1. W2TaZrGe2 (P4mm): PBEsol minimum optical phonon frequency ω_min at the Γ point (imaginary modes negative) 84.14 cm^-1
2. Ti2LaKO6 (P4/mmm): HSE06 formation energy per atom -3.2 eV atom⁻¹
3. Na3TeF (Pm-3m), (001)-plane biaxial strain: -1.6%: HSE06 (remark: without LO-TO splitting) top zone-centre optical mode 263 cm^-1
4. AlGaMn4 (Cmmm), (001)-plane biaxial strain: -3.6%: r2SCAN (remark: without LO-TO splitting) top zone-centre optical mode 422 cm^-1
5. Ga2InBSb4 (Pm): MACE-MPA-0 (machine-learned potential) (remark: without LO-TO splitting) top zone-centre optical mode 409 cm^-1
6. Cd4As5P3 (P2): r2SCAN CBM effective mass 0.25 m_0
7. NiAs-type CuSn (P63/mmc), (10-10)-plane biaxial strain: -2.4%: r2SCAN (remark: without LO-TO splitting) top zone-centre optical mode 259 cm^-1
8. Cs2KCuF6 (Fm-3m), -2.4% biaxial strain in the (111) plane: WC maximum spin magnetic moment on a single atom 1.044 Bohr magnetons, strain energy per atom 4.067 meV per atom, ⟨σ∥⟩ (tension positive) -1.555 GPa
9. HgCd6S6Se (R3m): Stillinger-Weber (force field) volume per atom 25 Å³ per atom
10. MgTl2SiS4 (I-42m): PET-OMAD-S (machine-learned potential) (remark: without LO-TO splitting) top zone-centre optical mode 495 cm^-1
11. zinc blende InP (F-43m): r2SCAN+D3(BJ) volume per atom 25 Å³ per atom [expt.: volume = 25.27 Å³/atom (diffraction)]
12. Al2Au3Ca (P6/mmm): PBEsol (remark: doubtful) density of states N(E) averaged over approximately EF ± 0.4 eV 0.407 states/eV per atom
13. In2VZr3C2 (P3m1): optB86b-vdW volume per atom 17 Å³ per atom
14. CrFePt2 (I-4m2): HSE06 formation energy per atom -0.4 eV atom⁻¹
15. GaIn2Ru6Nb3 (Immm): r2SCAN+SOC formation energy per atom -0.4 eV atom⁻¹
16. Ga3P2Sb (I-4m2), at 3 GPa: PBEsol (remark: without LO-TO splitting) top zone-centre optical mode 358 cm^-1 [expt.: Ga3P2Sb (alloy, F-43m): highest zone-centre phonon = 335 cm⁻¹ (film, Raman scattering)]
17. YAg2Ga2 (I4/mmm): rev-vdW-DF2 (remark: without LO-TO splitting) top zone-centre optical mode 248 cm^-1
18. RbPbSbBr4Cl2 (C2): PBEsol ⟨ε∞⟩ 3.676, static refractive index n(0) averaged over directions 1.917
19. MoPt4 (I4/m), -0.5% biaxial strain in the (001) plane: MEAM (force field) minimum optical phonon frequency ω_min at the Γ point (imaginary modes negative) 109.0 cm^-1
20. AlCo3V2 (P4/mmm): HSE12s net spin moment 0.9 Bohr magnetons per atom
21. AlGa4N4As (I-4m2), at 10 GPa: r2SCAN (remark: without LO-TO splitting) top zone-centre optical mode 716 cm^-1
22. AlY3Mg2 (P-3m1): PET-OMAD-S (machine-learned potential) formation energy per atom -0.2 eV atom⁻¹
23. AlSb (P63/mmc), (0001) in-plane biaxial strain of +2%, no out-of-plane cell relaxation: r2SCAN (remark: doubtful) strain energy per atom 7.859 meV per atom
24. Ba2YO4 (I4/mmm): PBEsol (remark: doubtful: two programs disagree under PBEsol) density of states N(E) averaged over approximately EF ± 0.2 eV 1.206 states/eV per atom